Simulation summary

Q: What does GGA-PBE give for ordered Ge₀.₉₃₇₅Si₀.₀₆₂₅ in P3m1?
A: The lattice constant a is 4.058 Å, the lattice constant c is 26.61 Å, the density is 4.889 g/cm³, the mean distance to the nearest neighbour is 2.483 Å, the shortest distance from Si to its first shell of neighbours is 2.452 Å and the longest distance from Si to its first shell of neighbours is 2.469 Å.

Task: estimate the HSE06@PBE result for ordered CdSe₀.₅Te₀.₅ in P3m1.
Answer: computed smallest direct gap 0.855 eV

Q: What does PET-OMat-S (machine-learned potential) give for Zr2MoWFe8 in P3m1?
A: The elastic constant C44 is 52.62 GPa.

Task: estimate the LDA result for ordered AlP₀.₅As₀.₂₅Sb₀.₂₅ in Pmm2.
Answer: volume 22.5 Å³ per atom

Q: What does GGA-PBE give for cubic BaTiO3 in Pm-3m (remark: doubtful: it includes the strain energy of another functional's geometry)?
A: The energy of formation is -3.08 eV per atom.
Measurements on BaTiO3 (P4mm) find a formation enthalpy of -1659.8 kJ/mol (298 K).

Q: What does LDA give for Pb₄SnS₃Te₂ in I4mm?
A: The lattice constant a is 4.301 Å, the lattice constant c is 30.18 Å, the density is 7.726 g/cm³, the mean distance to the nearest neighbour is 2.885 Å, the shortest distance from Pb to its first shell of neighbours is 2.824 Å and the longest distance from Pb to its first shell of neighbours is 3.385 Å.

Q: What does GGA-PBE give for B2 TiCu (initial space group P4/mmm)?
A: The mean Fermi velocity is 3.009 10⁵ m/s, the largest spin moment on one atom is 0.500 μB and the energy relative to the CuPt type structure is -167.0 meV/atom.

Q: What does GGA-PBEsol give for LaRu₂FeO₆ in R3?
A: The density of states within about 0.2 eV of the Fermi level is 0.529 states/eV per atom, the spin polarisation near the Fermi level is 68.64 % and the largest spin moment on one atom is 3.602 μB.

Q: What does GGA-PBE give for Cd5SnS5Se in P3m1 (at 0.5 GPa)?
A: The volume is 27.6 Å³ per atom.

Task: estimate the SCAN result for gadolinium cuprate in I4/mmm (remark: doubtful).
Answer: density of states within about 0.2 eV of the Fermi level 0.100 states/eV per atom and spin polarisation near the Fermi level -14.05 %

Q: What does GFN1-xTB (tight binding) give for hcp Ru in P63/mmc (at 2 GPa)?
A: The volume is 13.9 Å³ per atom.
When Ru (P63/mmc) at ambient pressure is measured, the volume is 13.55 Å³/atom (diffraction).

Task: estimate the r²SCAN result for LaBi3O8 in Cm (+3% biaxial strain in the (100) plane).
Answer: lattice constant a 15.13 Å, lattice constant b 4.267 Å, lattice constant c 5.778 Å, density 7.959 g/cm³, mean distance to the nearest neighbour 2.139 Å and shortest distance from La to its first shell of neighbours 2.427 Å

Q: What does GGA-PBE give for ordered MgGe₀.₅Si₀.₅N₂ in Pc (-1.5% [010] uniaxial strain)?
A: The longest distance from Mg to its first shell of neighbours is 2.123 Å and the mean transverse strain is 0.396 %.

Task: estimate the PBE+U result for Eu₂InSi₂ in P4/mbm.
Answer: largest spin moment on one atom 6.730 μB

Q: What does GGA-PBEsol give for HfTa₃Cr₂C₆ in C2 (FM state)?
A: The density of states within about 0.4 eV of the Fermi level is 0.445 states/eV per atom, the spin polarisation near the Fermi level is 30.64 % and the largest spin moment on one atom is 1.978 μB.

Q: What does r²SCAN give for hcp nickel?
A: The lowest optical phonon at the zone centre (negative if imaginary) is 111.0 cm⁻¹.

Task: estimate the GGA-PBEsol result for FeAl₂ in I4/mmm (at the lattice parameters of RuAl₂).
Answer: shear modulus (Hill average) 82.34 GPa, Young's modulus (Hill average) 195.4 GPa, elastic constant C11 172.6 GPa, elastic constant C12 54.65 GPa, elastic constant C13 76.94 GPa and elastic constant C33 175.3 GPa

Task: estimate the PET-MAD-S 1.6 (machine-learned potential) result for ordered Cd₀.₅Zn₀.₅O in P3m1 (ε_biax = -1% in the (0001) plane).
Answer: volume 13.7 Å³ per atom

Task: estimate the GGA-PBE result for Ni₁₂LiAl₃ in P4/mmm.
Answer: net moment 0.23 μB per atom

Q: What does GGA-PBEsol give for PbGe3Se4 in Cm (-2% biaxial strain in the (010) plane)?
A: The longest distance from Se to its first shell of neighbours is 3.029 Å and the strain normal to the (010) plane is 1.097 %.

Task: estimate the r²SCAN result for Y₂AlSi₂ in Immm (+4.5% uniaxial deformation along [010], cell otherwise fixed).
Answer: density of states within about 0.2 eV of the Fermi level 0.460 states/eV per atom, energy relative to the unstrained cell 13.90 meV/atom and uniaxial stress, positive in tension 5.168 GPa

Task: estimate the GGA-PBEsol result for YInAl₂O₆ in P3̄m1.
Answer: density 5.198 g/cm³, mean distance to the nearest neighbour 1.934 Å, lattice constant a 3.345 Å, lattice constant c 11.66 Å and mean distance from the Y site to its 6 nearest neighbours 2.218 Å

Q: What does GGA-PBE give for ordered AlSb₀.₂₅As₀.₇₅ in P4̄3m?
A: The lattice constant a is 5.858 Å, the density is 3.754 g/cm³, the mean distance to the nearest neighbour is 2.523 Å, the shortest distance from As to its first shell of neighbours is 2.508 Å and the longest distance from As to its first shell of neighbours is 2.508 Å.

Task: estimate the PBE0@PBE result for a 2D form of molybdenum diselenide.
Answer: computed band gap 2.74 eV